First-principles data

At the r²SCAN level, orthorhombic In3AuCu2Pd3Hf3 [Imm2] shows a mean distance from Au to its 8 nearest neighbours of 2.866 Å. According to PET-OMAD-S (machine-learned potential), orthorhombic Zn3MgSe2Te2 [Amm2] has a bulk modulus of 50 GPa. At the PBEsol level, trigonal HgMgTe2 [P3m1] (under 3 GPa) (remark: without LO-TO splitting) shows a top optical phonon of 272 cm⁻¹. At the PET-OMAD-S (machine-learned potential) level, trigonal AlGa4ScP6 [P3m1] shows an energy of formation of -0.50 eV per atom. At the r²SCAN level, A15 Nb3Si ((001) plane strained biaxially by +1%) shows a calculated band gap of 0.00 eV. As measured, unstrained Nb3Si (Pm-3n) has a band gap of 0 eV (a metal, no gap). At the HSEsol level, hexagonal zirconium dialuminide [P6/mmm] (uniaxial strain ε = -1.5% along [1-100]) shows a volume of 17.5 Å³ per atom. At the HSE06 level, Ba3Sr3S2Se4 [Cm] shows a mean distance from Ba to its 6 nearest neighbours of 3.222 Å and a mean distance from Sr to its 6 nearest neighbours of 3.164 Å. At the PET-OMat-S (machine-learned potential) level, orthorhombic Mg4CdSe4Te [Imm2] shows a volume of 28.8 Å³ per atom. According to PBEsol+SOC, B2 FeV has a density of states within about 0.2 eV of the Fermi level of 1.352 states/eV per atom, a largest spin moment on one atom of 0.906 μB and a largest orbital moment on one atom, in size of 0.014 μB. Experiment gives it an ordered moment of 0.91 μB (for Fe, ordered alloy, average Fe moment). According to LDA, rhombohedral MoSn2SiO6 [R3] (remark: doubtful: it includes the strain energy of another functional's geometry) has an energy of formation of -2.07 eV per atom. According to r²SCAN, MgAgF4 [I4/mcm] has a density of 4.967 g/cm³, a mean distance to the nearest neighbour of 2.114 Å, a lattice constant a of 5.105 Å, a lattice constant c of 10.68 Å and a mean distance from the Mg site to its 8 nearest neighbours of 2.163 Å. According to PBEsol, monoclinic zinc molybdate ((100) plane strained biaxially by -1.5%) (remark: without LO-TO splitting) has a top optical phonon of 863 cm⁻¹. In the lab, unstrained ZnMoO4 (P2/c) shows a highest zone-centre phonon of 878 cm⁻¹ (powder, FT-Raman). At the PBEsol level, cubic RhNb3 [Fm-3m] shows a lowest optical phonon at the zone centre (negative if imaginary) of 170.4 cm⁻¹, an electron-phonon coupling constant λ of 0.369 and an electrons' mean free path at 300 K of 7.627 nm. At the r²SCAN level, rhombohedral barium metaplumbate [R-3] shows a highest zone-centre vibration of the computed cell of 536.2 cm⁻¹. At the HSE06 level, tetragonal Bi4Sr3BaCs4 [I-42m] ((001) plane strained biaxially by -1.6%) shows a calculated band gap of 1.22 eV. At the optB86b-vdW level, tetragonal VTi3C2N2 [P4mm] shows a volume of 9.5 Å³ per atom. At the PBEsol level, rhombohedral W2Ca3O9 [R-3m] shows a calculated smallest direct gap of 2.350 eV. According to MACE-MPA-0 (machine-learned potential), hexagonal Ag2Ba [P6/mmm] has a shear modulus (Hill average) of 14.89 GPa, a Young's modulus (Hill average) of 38.22 GPa, an elastic constant C11 of 56.72 GPa, an elastic constant C12 of 29.12 GPa, an elastic constant C13 of 18.01 GPa and an elastic constant C33 of 34.22 GPa. According to HSE06, hexagonal CuMgBa [P-6m2] has a calculated band gap of 0.00 eV. According to PBEsol+U, monoclinic gadolinium pyrosilicate [C2/m] ((100) plane strained biaxially by +1.5%) has a net moment of 1.27 μB per atom. At the r²SCAN level, zinc-blende GaN [F-43m] (+2.4% biaxial strain in the (110) plane) shows a lowest optical phonon at the zone centre (negative if imaginary) of 500.2 cm⁻¹, a mean electronic relative permittivity of 5.718 and a long-wavelength refractive index (mean over directions) of 2.391. Experimentally, unstrained GaN (zinc blende, F-43m) has an electronic permittivity of 5.35 (single crystal, 300 K). Experimentally, unstrained GaN (zincblende, F-43m) has a refractive index of 2.3 (at 1550 nm). According to PET-OMat-S (machine-learned potential), trigonal Cd2NaCsP2 [P-3m1] has a mean lattice thermal conductivity at 300 K of 0.750 W/(m K), a lattice thermal conductivity across the c axis at 300 K of 0.930 W/(m K), a lattice thermal conductivity along the c axis at 300 K of 0.390 W/(m K) and a mean lattice thermal conductivity at 300 K with a single isotope of each element of 0.752 W/(m K). According to HISS, Cd4SSe3 [Pm] has a calculated band gap of 2.06 eV. At the PBEsol level, tetragonal PtMn2W [P4/mmm] shows a density of 15.70 g/cm³, a mean distance to the nearest neighbour of 2.611 Å, a lattice constant a of 3.798 Å, a lattice constant c of 3.584 Å and a mean distance from the W site to its 12 nearest neighbours of 2.636 Å. According to r2SCAN+D3(BJ)-ATM, trigonal ThNa2Cl6 [P-31m] has a volume of 28.6 Å³ per atom. At the PBEsol level, rhombohedral AlIn2Ga2N5 [R-3m] shows a mean electron mass of 0.26 electron masses. According to r²SCAN, tetragonal Ga2La3 [I4/mmm] (using the La3Cd2 cell parameters) has a mean distance to the nearest neighbour of 3.267 Å and a mean distance from the Ga site to its 8 nearest neighbours of 3.290 Å. At the r²SCAN level, strontium carbide-II (remark: doubtful: two programs disagree under PBEsol) shows a lattice constant c of 7.719 Å. Experimentally, it has a = 7.045, b = 4.468, c = 7.684 Å (powder X-ray diffraction, on the paper's own axes). According to PBEsol on HSE06 bands with spin–orbit coupling, TaIrSi [F-43m] (-1.5% uniaxial strain along [111]) has an electron mobility at 300 K (mean over directions) of 625.0 cm²/(V s), an electron mobility at 300 K (along the stress) of 618.9 cm²/(V s), an electron mobility at 300 K (across the stress, on average) of 628.1 cm²/(V s), a hole mobility at 300 K (mean over directions) of 110.5 cm²/(V s), a hole mobility at 300 K (along the stress) of 113.0 cm²/(V s) and a hole mobility at 300 K (across the stress, on average) of 109.2 cm²/(V s). At the PBEsol level, trigonal CuScMgP2 [P3m1] shows a density of states within about 0.2 eV of the Fermi level of 0.089 states/eV per atom, a shear modulus (Hill average) of 43.97 GPa, a Young's modulus (Hill average) of 107.5 GPa, an elastic constant C11 of 176.9 GPa, an elastic constant C12 of 54.83 GPa and an elastic constant C13 of 38.66 GPa. At the PET-OMAD-S (machine-learned potential) level, tetragonal Mg5AgLa [P4/mmm] shows a bulk modulus of 39 GPa. According to PET-MAD-S 1.6+D3(BJ) (machine-learned potential), InAlCl6 [C2] (+0.5% biaxial strain in the (001) plane) has an energy relative to the unstrained cell of 0.299 meV/atom and a mean in-plane stress, positive in tension of 0.392 GPa.